{"compound": "Zn4Se3Te", "space_group": "Pmm2, #25", "system": "neutral H interstitial defect (H_i), calculated in a cell of 32 atoms", "method": "rVV10", "calculated maximum gap around the Fermi energy [eV]": 0.935, "calculated HOMO-LUMO energy gap ΔEHL [eV]": 0.000}
{"compound": "NaBiHf2O6", "space_group": "C2/m", "system": "V substituting for Hf, 1 in 6", "method": "r2SCAN+D3(BJ)", "calculated maximum gap around the Fermi energy [eV]": 1.834, "calculated HOMO-LUMO energy gap ΔEHL [eV]": 1.834}
{"compound": "In2AlPAs2", "space_group": "P3m1, #156", "system": "Si substitutional on As (Si_As) (site 3 of 4), 1/16 substitution", "method": "HSE06", "remark": "doubtful", "calculated maximum gap around the Fermi energy [eV]": 0.854}
{"compound": "Hf3TiO8", "space_group": "Pm, #6", "system": "N substitutional on O (N_O) (site 4 of 8), 1/32 substitution", "method": "GW (G0W0@r2SCAN)", "calculated maximum gap around the Fermi energy [eV]": 1.951, "calculated HOMO-LUMO energy gap ΔEHL [eV]": 1.951}
{"compound": "Ga2Al5P5As2", "space_group": "Cm, #8", "system": "Cd substitutional on Ga (Cd_Ga) (next to 3 As and 1 P), 25% Cd substitution", "method": "HSE06", "calculated maximum gap around the Fermi energy [eV]": 1.499, "calculated HOMO-LUMO energy gap ΔEHL [eV]": 0.000}
{"compound": "In2Al3N5", "space_group": "R3m, #160", "system": "neutral N monovacancy (V_N) (site 4 of 5), calculated in a cell of 40 atoms", "method": "LDA", "remark": "doubtful", "calculated maximum gap around the Fermi energy [eV]": 1.222}
{"compound": "MgZn5SeTe5", "space_group": "P1, #1", "system": "Hg substitutional on Zn (Hg_Zn) (site 1 of 5), 1/10 substitution", "method": "HSEsol", "calculated maximum gap around the Fermi energy [eV]": 1.800, "calculated HOMO-LUMO energy gap ΔEHL [eV]": 1.800}
{"compound": "MgZn2O3", "space_group": "Pm, #6", "system": "Al substitutional on Zn (Al_Zn) (site 4 of 4), 1/16 substitution", "method": "HSE06", "calculated maximum gap around the Fermi energy [eV]": 3.040, "calculated HOMO-LUMO energy gap ΔEHL [eV]": 0.000, "measured": "MgZn2O3 (alloy, P63mc): band gap 3.99 eV (film, optical transmission)"}
{"compound": "CaWO4", "space_group": "I4_1/a, #88", "system": "Mn substitutional on Ca (Mn_Ca), 1/8 substitution", "method": "HSE06", "calculated maximum gap around the Fermi energy [eV]": 5.464, "calculated HOMO-LUMO energy gap ΔEHL [eV]": 5.464, "net spin magnetization integrated over the cell [Bohr magnetons]": 5, "maximum spin magnetic moment on a single atom [Bohr magnetons]": 4.610}
{"compound": "HfSn3S6Se2", "space_group": "C2/m, #12", "system": "P substitutional on S (P_S) (next to 3 Sn), 1/12 substitution", "method": "HSE06", "calculated maximum gap around the Fermi energy [eV]": 0.676, "calculated HOMO-LUMO energy gap ΔEHL [eV]": 0.676, "net spin magnetization integrated over the cell [Bohr magnetons]": 1, "maximum spin magnetic moment on a single atom [Bohr magnetons]": 0.458}
{"compound": "orthorhombic CsMnO4", "system": "Re substitutional on Mn (Re_Mn), 1/4 substitution", "method": "DD-PBE0", "calculated maximum gap around the Fermi energy [eV]": 5.785, "calculated HOMO-LUMO energy gap ΔEHL [eV]": 5.785}
{"compound": "SnWMoS6", "system": "neutral S monovacancy (V_S) (next to 1 Sn and 2 W) in a sheet, calculated in a cell of 27 atoms", "method": "HSE06", "calculated maximum gap around the Fermi energy [eV]": 0.966, "calculated HOMO-LUMO energy gap ΔEHL [eV]": 0.966}
{"compound": "Sr2SiS4", "space_group": "Ama2", "system": "neutral S vacancy (3-fold site), 28-atom cell", "method": "HSE06", "calculated maximum gap around the Fermi energy [eV]": 3.098, "calculated HOMO-LUMO energy gap ΔEHL [eV]": 3.098, "measured": "Sr2SiS4 (P21/m): optical gap 4.35 eV (roughly, the onset of absorption, at an unstated temperature, by diffuse reflectance, on a powder)"}
{"compound": "SnGe6Si", "space_group": "I-4, #82", "system": "Pb substitutional on Ge (Pb_Ge) (site 2 of 3), 1/24 substitution", "method": "GW (G0W0@r2SCAN)", "calculated maximum gap around the Fermi energy [eV]": 0.490, "calculated HOMO-LUMO energy gap ΔEHL [eV]": 0.490}
{"compound": "Ca2MnO3", "space_group": "P-3m1", "system": "In substituting for Mn, 1 in 4", "method": "DD-RSH-CAM", "remark": "doubtful: the moment doesn't fit the electron count, so bands are partly filled on this k-mesh", "calculated maximum gap around the Fermi energy [eV]": 3.495, "calculated HOMO-LUMO energy gap ΔEHL [eV]": 0.000, "net spin magnetization integrated over the cell [Bohr magnetons]": 14.5, "maximum spin magnetic moment on a single atom [Bohr magnetons]": 4.679}
{"compound": "gamma-Y2Si2O7", "system": "In substitutional on Si (In_Si), 1/8 substitution", "method": "GGA-PBEsol", "calculated maximum gap around the Fermi energy [eV]": 4.354, "calculated HOMO-LUMO energy gap ΔEHL [eV]": 0.000}